Calculated properties

[PBE] L12 Fe3Pd (space group Pm-3m, No. 221) (remark: doubtful: it includes the strain energy of another functional's geometry): E_f = 0.1 eV per atom
[HSE06] Cs4I3Br (space group Im-3m), at 1.5 GPa: theoretical band gap E_g = 4.8 eV
[WC] rock salt indium antimonide (space group Fm-3m, No. 225): DOS near E_F (about ±0.2 eV) = 0.643 states/eV per atom, average Fermi velocity = 9.895 10⁵ m/s
[LDA] ordered SnMoS0.5Se3.5 (space group P3m1, No. 156), biaxial ε_∥ = -0.8%, (11-20) plane: DOS near E_F (about ±0.4 eV) = 0.387 states/eV per atom
[PET-MAD-S 1.6 (machine-learned potential)] Sb3GaAs4 (space group P3m1, No. 156), at p = 1 GPa: atomic volume = 29 Å³/atom
[PET-MAD-S 1.6+D3(BJ) (machine-learned potential)] ordered In0.5Al0.5BP2 (space group Amm2, No. 38), ε_[001] = -1%, uniaxial: softest optical mode frequency at q = 0 (negative if unstable) = 68.55 1/cm
[MACE-MPA-0 (machine-learned potential)] B2NP (space group R3m, No. 160): Voigt–Reuss–Hill shear modulus = 115.1 GPa, isotropic Young's modulus in the Voigt–Reuss–Hill (VRH) scheme = 293.6 GPa, single-crystal elastic constant C11 = 327.2 GPa, single-crystal elastic constant C12 = 125.6 GPa, single-crystal elastic constant C13 = 146.8 GPa, single-crystal elastic constant C33 = 521.6 GPa
[PBEsol] AgYO2 (space group P6_3/mmc, No. 194): theoretical density = 5.886 g/cm3, avg. NN distance r_NN = 2.090 angstrom, a-axis length = 3.488 angstrom, length of lattice vector c = 12.25 angstrom, mean bond length between the Y site and its 6 nearest neighbours = 2.262 angstrom
[LDA] PtZnGe2 (space group P-3m1, No. 164), in the PtZnSn2 lattice: theoretical band gap E_g = 0.0 eV
[PBE] Al2O3 (space group R3m), -3% biaxial strain in the (0001) plane: hole effective mass (harmonic mean over directions) = 0.795 mₑ, strain energy = 31.12 meV atom⁻¹, average of the two in-plane principal stresses (tension taken as positive) = -18.81 GPa
[LDA] ordered YAl0.5Ga0.5O3 (space group R3, No. 146) (remark: doubtful): hole effective mass (harmonic mean over directions) = 1.094 mₑ
[PBE] SrPbO3 (space group Pm-3m): atomic volume = 16 Å³/atom; vs experimental value: SrPbO3 (Pnma): volume 14.54 Å³/atom (diffraction)
[MACE-MPA-0 (machine-learned potential)] ordered Ta1.5Nb1.5Si (space group R32, No. 155): softest optical mode frequency at q = 0 (negative if unstable) = 95.28 1/cm
[PBE+D3(BJ)] NbS2Cl2 (space group C2/m, No. 12), ε_[100] = -0.8%, uniaxial: hole effective mass (harmonic mean over directions) = 2.170 mₑ, strain energy = 0.458 meV atom⁻¹, σ (uniaxial, tension positive) = -0.530 GPa
[RPBE] B2 NiTi (space group Pm-3m): atomic volume = 14 Å³/atom; vs experimental value: NiTi (P21/m): volume 13.64 Å³/atom (diffraction)
[PBEsol] Cu2ZnSnS4 (space group I-4), +1% uniaxial strain along [001]: atomic volume = 20 Å³/atom; vs experimental value: unstrained Cu2ZnSnS4 (I-4): volume 20.02 Å³/atom (293 K, diffraction)
[PBEsol] Mn2SeTe (space group P-6m2), -3.6% uniaxial strain along [0001]: atomic volume = 19 Å³/atom
[PBE] tin disulfide, freestanding sheet: avg. NN distance r_NN = 2.595 angstrom, vertical height h between the lowest and highest atoms = 2.956 angstrom, a-axis length = 3.694 angstrom, mean bond length between the Sn site and its 6 nearest neighbours = 2.595 angstrom
[r2SCAN] WRuIr2O8 (space group Cmmm), -2% biaxial strain in the (100) plane: DOS near E_F (about ±0.4 eV) = 0.332 states/eV per atom, strain energy = 19.15 meV atom⁻¹, average of the two in-plane principal stresses (tension taken as positive) = -14.25 GPa
[PBE] TiNbVN3 (space group Imm2), -1.5% uniaxial strain along [100]: magnetic moment = 0.1 μB/atom
[HSE06] chalcopyrite lithium indium telluride, biaxial ε_∥ = +1.5%, (001) plane: theoretical band gap E_g = 2.1 eV; vs experimental value: unstrained LiInTe2 (tetragonal, I-42d): band gap 1.5 eV (direct)
[PBEsol] ordered Ga0.5Al0.5 (space group Pm-3m, No. 221): theoretical density = 4.628 g/cm3, avg. NN distance r_NN = 2.825 angstrom, a-axis length = 3.262 angstrom, shortest distance between gallium and a neighbouring atom = 2.825 angstrom
[SevenNet-l3i5 (machine-learned potential)] Sc5AlN6 (space group P31m, No. 157): softest optical mode frequency at q = 0 (negative if unstable) = 170.3 1/cm
[PBE] delta-H3AlO3, biaxial ε_∥ = +1%, (001) plane: longest center-to-vertex distance in the H coordination polyhedron = 1.000 angstrom, ε_⊥ (normal to the (001) plane) = -0.189 %